Computed values

PBEsol predicts that the ScInSe3(11-20) surface (space group #194) (6.5 Å thin film) has an electron affinity of 4.44 eV. r2SCAN predicts that the (100) surface of FeB2 (space group Pnma) (4.8 Å film) has a mean distance to the nearest neighbour of 1.768 Å, a distance between the film's outermost nuclei of 3.575 Å and a shortest distance between two atoms of 1.650 Å. r²SCAN+rVV10 predicts that the AlGa3N3P(010) surface (space group #8) (6.7 Å thin film) has a surface energy of 1.11 J/m2. As measured, Fe0.60Ni0.40 (alloy, Fm-3m) has a bulk modulus of 129 GPa (paramagnetic-state modulus). EAM (force field) predicts that Ni2Fe3 (space group #12) has a bulk modulus of 212 GPa. r2SCAN predicts that Ru (space group Fm-3m) has a density of states within about 0.2 eV of the Fermi level of 1.036 states/eV per atom and a mean Fermi velocity of 7.105 10⁵ m/s. r²SCAN+D3(BJ) gives a neutral missing tellurium atom (next to 6 Bi) in Bi3SbS2Te4 (space group #8) (30-site supercell) a theoretical widest gap near the Fermi level of 0.466 eV and a theoretical gap between filled and empty levels of 0.466 eV. PET-MAD-S 1.6 (machine-learned potential) gives the (100) surface of LaCu2Ge2 (space group I4/mmm) (6.3 Å film) a surface energy of 1.38 J/m2. optB88-vdW predicts that the B20 SnRh(001) surface (10.3 Å thin film) has a work function of 4.64 eV. HSE06@PBE gives Sb2AsPO10 (space group #5) a theoretical band gap of 3.89 eV. PET-OMat-S (machine-learned potential) gives a neutral Te vacancy (next to 3 Bi and 3 Ge) in a sheet of GeBiSbTe4 (28-atom cell, from the pure elements) a defect formation energy of 1.89 eV. GW (G₀W₀@PBE) predicts that TaScO4 (space group #7) has a theoretical band gap of 4.45 eV. r2SCAN gives the CoIrGeSi(001) surface (space group #4) (14.3 Å thin film) a work function of 4.58 eV. In experiments on LaS (Fm-3m), the volume is 24.24 Å³/atom (diffraction). PBEsol+D3(BJ) gives rock-salt LaS a volume of 23.7 Å³/atom. PBEsol gives VGeSn (space group Fdd2) a volume of 16.8 Å³/atom. LDA gives the WNbSi4(100) surface (space group #12) (8.0 Å thin film) a density of states within about 0.2 eV of the Fermi level of 0.580 states/eV per atom. vdW-DF-cx gives the (11-20) surface of CuInSTe (space group R3m) (8.4 Å film) a theoretical smallest direct gap of 0.176 eV. r²SCAN+D3(BJ) gives AlGa2As3 (space group #6) (remark: doubtful: it includes the strain energy of another functional's geometry) an energy of formation of -0.49 eV/atom. PBEsol predicts that In2Mg (space group #12) has a shortest distance between two atoms of 3.174 Å. PBEsol predicts that Cd2PCl (space group #160) has a lattice constant a of 4.272 Å, a lattice constant c of 20.52 Å, a density of 4.473 g/cm³, a mean distance to the nearest neighbour of 2.519 Å and a shortest distance between two atoms of 2.437 Å. LDA gives TiRu (space group #221) a density of states within about 0.2 eV of the Fermi level of 0.260 states/eV per atom and a mean Fermi velocity of 7.523 10⁵ m/s. PBEsol gives the (001) surface of Al2Cu (space group Immm) (12.4 Å film) a work function of 4.03 eV. r2SCAN predicts that a phosphorus substitutional on carbon (next to 4 Ta) in TaSiC2 (space group #186) (substituted fraction x = 1/24) has a density of states within about 0.4 eV of the Fermi level of 0.251 states/eV per atom. PBE predicts that TiHf2GeO8 (space group #3) has an energy of mixing from HfTiO4 and HfGeO4 in the P2/c structure of -4.261 meV/atom. PBE+D3 gives a neutral Al vacancy (site 1 of 2) in BaSrAl2As2 (space group Pm) (24-atom cell, from the pure elements) (remark: doubtful) a defect formation energy of 0.06 eV.